TiAu₆In (C2/m); DFT (r2SCAN) (remark: metallic, and in good metals electrons carry most of the heat); B/G: 4.86; longitudinal acoustic velocity: 3.36 km s⁻¹; transverse speed of sound: 1.35 km s⁻¹; average sound speed v_avg: 1.53 km s⁻¹; Debye temperature θD: 175 K; amorphous limit of the lattice thermal conductivity: 0.50 W/(m K)
TiSe2 (R-3m); r2SCAN+rVV10 (remark: metallic, and in good metals electrons carry most of the heat); B/G: 2.00; longitudinal acoustic velocity: 3.39 km s⁻¹; transverse speed of sound: 1.86 km s⁻¹; average sound speed v_avg: 2.07 km s⁻¹; Debye temperature θD: 217 K; amorphous limit of the lattice thermal conductivity: 0.49 W/(m K); vs observed: TiSe2 (hexagonal layered, charge density wave state, P-3m1): Debye temperature 244 K (ceramic, calorimetric, low-temperature heat capacity fit)
Sr₆In₂Ga (Fmmm); DFT (r2SCAN) (remark: metallic, and in good metals electrons carry most of the heat); B/G: 1.47; longitudinal acoustic velocity: 3.18 km s⁻¹; transverse speed of sound: 1.90 km s⁻¹; average sound speed v_avg: 2.10 km s⁻¹; Debye temperature θD: 183 K; amorphous limit of the lattice thermal conductivity: 0.33 W/(m K)
CuTiF₆ (P-1); DFT (r2SCAN); B/G: 0.95; longitudinal acoustic velocity: 3.91 km s⁻¹; transverse speed of sound: 2.59 km s⁻¹; average sound speed v_avg: 2.83 km s⁻¹; Debye temperature θD: 362 K; amorphous limit of the lattice thermal conductivity: 0.93 W/(m K)
BaSiTeO₆ (P312); DFT (r2SCAN); B/G: 2.07; longitudinal acoustic velocity: 6.10 km s⁻¹; transverse speed of sound: 3.31 km s⁻¹; average sound speed v_avg: 3.69 km s⁻¹; Debye temperature θD: 456 K; amorphous limit of the lattice thermal conductivity: 1.2 W/(m K)
Ni₂Mn₃V(PO₄)₆ (P1); r2SCAN+U; B/G: 2.87; longitudinal acoustic velocity: 7.73 km s⁻¹; transverse speed of sound: 3.77 km s⁻¹; average sound speed v_avg: 4.24 km s⁻¹; Debye temperature θD: 556 K; amorphous limit of the lattice thermal conductivity: 1.6 W/(m K)
La₂Zn₂O₅ (Pnma); DFT (r2SCAN); B/G: 2.87; longitudinal acoustic velocity: 5.29 km s⁻¹; transverse speed of sound: 2.58 km s⁻¹; average sound speed v_avg: 2.90 km s⁻¹; Debye temperature θD: 359 K; amorphous limit of the lattice thermal conductivity: 1.0 W/(m K)
La₄YSe₅ (I4/m); r2SCAN+rVV10 (remark: metallic, and in good metals electrons carry most of the heat); B/G: 2.25; longitudinal acoustic velocity: 4.42 km s⁻¹; transverse speed of sound: 2.34 km s⁻¹; average sound speed v_avg: 2.61 km s⁻¹; Debye temperature θD: 258 K; amorphous limit of the lattice thermal conductivity: 0.56 W/(m K)
Cs₂Bi₂MnS₅ (Pnma); r2SCAN+rVV10; B/G: 1.87; longitudinal acoustic velocity: 3.37 km s⁻¹; transverse speed of sound: 1.88 km s⁻¹; average sound speed v_avg: 2.10 km s⁻¹; Debye temperature θD: 201 K; amorphous limit of the lattice thermal conductivity: 0.41 W/(m K)
CaAl₂Si₃O₁₀ (Cc); DFT (r2SCAN); B/G: 1.59; longitudinal acoustic velocity: 5.68 km s⁻¹; transverse speed of sound: 3.32 km s⁻¹; average sound speed v_avg: 3.69 km s⁻¹; Debye temperature θD: 452 K; amorphous limit of the lattice thermal conductivity: 1.2 W/(m K)
Ba₃NdRu₂O₉ (P6₃/m); DFT (r2SCAN); B/G: 2.73; longitudinal acoustic velocity: 5.28 km s⁻¹; transverse speed of sound: 2.62 km s⁻¹; average sound speed v_avg: 2.94 km s⁻¹; Debye temperature θD: 353 K; amorphous limit of the lattice thermal conductivity: 0.95 W/(m K)
Fe(IO3)3 (P63); DFT (r2SCAN); B/G: 1.86; longitudinal acoustic velocity: 3.43 km s⁻¹; transverse speed of sound: 1.92 km s⁻¹; average sound speed v_avg: 2.14 km s⁻¹; Debye temperature θD: 258 K; amorphous limit of the lattice thermal conductivity: 0.66 W/(m K)